Computed values

We ran r²SCAN on Ba1 Hg1 (No. 221) and found that its volume is 36.5 Å³/atom.
When Cd1 Cu2 S2 Sn1 Te2 (No. 42) (at 0.5 GPa) is calculated with PBEsol, the density of states within about 0.2 eV of the Fermi level is 0.082 states/eV per atom.
We ran LDA on Al2 Hf1 (No. 65) and found that its density of states within about 0.2 eV of the Fermi level is 0.330 states/eV per atom.
We ran PET-OMAD-S (machine-learned potential) on Hf1 Zn3 (No. 139) and found that its volume is 15.6 Å³/atom.
Experimentally, Sn (Fd-3m) has a volume of 34.19 Å³/atom (diffraction). We ran PET-OMAD-S (machine-learned potential) on alpha-elemental tin (No. 227) and found that its volume is 34.8 Å³/atom.
We ran HSE06 on CuBiTe (Pmn21) and found that its energy of formation is -0.03 eV/atom.
When Al4 As2 P1 Sb1 (No. 160) is calculated with mTASK, the hole mass (harmonic mean over directions) is 0.298 m_e.
We ran r²SCAN on Ga3 Ru2 Y1 (No. 191) and found that its phonon-limited resistivity at 300 K is 73.4 μΩ cm.
When Rh2 Ta1 (No. 63) (-3.6% biaxial strain in the (010) plane) is calculated with MS-B86bl, the volume is 14.4 Å³/atom.
When IrCuMg4 (P4/mmm) is calculated with r²SCAN, the density is 4.869 g/cm³, the mean distance to the nearest neighbour is 2.668 Å, the lattice constant a is 4.395 Å, the lattice constant c is 6.232 Å and the mean distance from the Mg site to its 4 nearest neighbours is 2.694 Å.
When Ag2 Au1 In1 (No. 160) (on the lattice of Ag2ZnIn) is calculated with r²SCAN, the mean distance to the nearest neighbour is 2.685 Å and the mean distance from the Au site to its 10 nearest neighbours is 2.852 Å.
When Ta1 Ti1 W2 (No. 10) is calculated with r²SCAN, the volume is 16.4 Å³/atom.
When Cd1 O6 Ti1 W1 (No. 149) is calculated with mTASK, the mean electron mass is 1.48 m_e.
When Bi1 Hg1 Sb1 Sn1 (No. 24) is calculated with PET-OMat-S (machine-learned potential), the energy of formation is 0.09 eV/atom.
When BN (hexagonal (layered), P63/mmc) is measured, the smallest direct gap is 6.42 eV (film, 300 K, photocurrent excitation spectroscopy). When r-BN (R3m) (+2% uniaxial strain along [11-20]) is calculated with DD-RSH-CAM, the calculated smallest direct gap is 7.180 eV.
We ran BLYP on Ag1 Ga3 Sc2 (No. 25) and found that its volume is 19.4 Å³/atom.
When Ag10 Au1 Pt1 (No. 69) is calculated with optB88-vdW, the density of states within about 0.4 eV of the Fermi level is 0.277 states/eV per atom.
We ran r²SCAN on MgAg6Al (P4/mmm) and found that its lattice constant a is 5.764 Å, its lattice constant c is 4.104 Å, its density is 8.505 g/cm³ and its mean distance to the nearest neighbour is 2.862 Å.
We ran rev-vdW-DF2 on Ca3 Ge2 Mg3 O2 (No. 42) and found that its calculated band gap is 0.00 eV.
When Bi1 Sb3 Se6 (No. 8) is calculated with rVV10, the shear modulus (Hill average) is 14.56 GPa, the Young's modulus (Hill average) is 38.25 GPa and the Poisson's ratio (Hill average) is 0.314.
We ran r²SCAN on H2 Hf1 Se1 (No. 160) (remark: doubtful) and found that its hole mass (harmonic mean over directions) is 0.893 m_e.
When Cu1 La2 Sr1 (No. 99) is calculated with HSE06, the density of states within about 0.2 eV of the Fermi level is 0.961 states/eV per atom and the mean Fermi velocity is 2.794 10⁵ m/s.
When PdPbF6 (R-3) (+2% biaxial strain in the (0001) plane, other dimensions held) is calculated with evGW0@r²SCAN, the calculated smallest direct gap is 5.393 eV.
When Hf2 Pt1 S8 Sn1 (No. 156) is calculated with r²SCAN+rVV10 (remark: without LO-TO splitting), the top optical phonon is 367 cm-1.